DFT results

Compound  Symmetry  System  Theory  Remark  Result  experimental value
O6 Sn1 Sr2 Ti1  Pmm2, No. 25  -  PBEsol  -  theoretical band gap 2.24 eV  -
Cd6 Se5 Te1  P3m1, No. 156  -  PBE0  -  theoretical band gap 1.55 eV  -
Ag1 F4 Sb1  R-3m, No. 166  -  SevenNet-0 (machine-learned potential)  -  bulk modulus 64 GPa  -
Se2 Te2 V1 Zr1  Pm, No. 6  -  PBE+D3(BJ)  -  volume 23.8 Å³/atom  -
ordered Ge0.75Si0.25  P3m1, No. 156  -1.5% axial strain in the [0001] direction  LDA  -  energy relative to the unstrained cell 2.817 meV/atom; uniaxial stress, positive in tension -2.854 GPa  -
Ba2 O6 Sn1 Ti1  P4/mmm, No. 123  at a pressure of 2 GPa  MS2  doubtful  mean electron mass 0.70 m_e  -
F6 Ni1 Ti1  Fm-3m, No. 225  -  PET-OMat-S (machine-learned potential)  without LO-TO splitting  top optical phonon 666 cm-1  -
B1 N1  Fmm2, No. 42  (010) plane strained biaxially by +2.4%  GFN1-xTB (tight binding)  without LO-TO splitting  top optical phonon 1118 cm-1  unstrained B1 N1 (hexagonal, AA' stacking, P63/mmc): highest zone-centre phonon 1366 cm⁻¹ (Raman spectroscopy)
Be1 Pb2 Sr1 Ti1  P4/nmm, No. 129  -  PET-OMat-S (machine-learned potential)  -  volume 24.9 Å³/atom  -
Hf1 O3 Sn1  -  2D sheet  PBEsol  -  ionization energy 5.50 eV  -
AgAl5  Pmmn  at 1.5 GPa  EAM (force field)  -  volume 16.7 Å³/atom  -
tetragonal PbTiO3  -  (001) plane strained biaxially by +1%  PBE+U  -  theoretical band gap 2.43 eV  -
Ag2 In1 Li1  Fm-3m, No. 225  at the lattice parameters of LiAg2Ge  PBEsol  -  density of states within about 0.2 eV of the Fermi level 0.251 states/eV per atom; mean Fermi velocity 13.25 10⁵ m/s; shear modulus (Hill average) 26.37 GPa; Young's modulus (Hill average) 73.83 GPa; elastic constant C11 132.0 GPa; elastic constant C12 118.1 GPa  -
Ba2 Hf1 O4  I4/mmm, No. 139  -1% axial strain in the [001] direction  PBEsol  -  lowest optical phonon at the zone centre (negative if imaginary) 89.50 cm⁻¹  -
face-centered cubic Pd  -  -  GFN1-xTB (tight binding)  -  shear modulus (Hill average) 12.65 GPa; Young's modulus (Hill average) 36.90 GPa; elastic constant C11 154.9 GPa; elastic constant C12 147.2 GPa; elastic constant C44 26.35 GPa; Poisson's ratio (Hill average) 0.459  shear modulus 44.1 GPa (polycrystal, 293 K), Young's modulus 123 GPa (polycrystal, 293 K), C11 234.1 GPa (0 K, adiabatic), C12 176.04 GPa (fcc, single crystal, 300 K, adiabatic), C44 71.7 GPa (fcc, 298 K), Poisson's ratio 0.39 (296 K, annealed)
O9 Sn1 Sr3 Zr2  P4/mmm, No. 123  at a pressure of 3 GPa  PBEsol  -  theoretical smallest direct gap 3.447 eV  -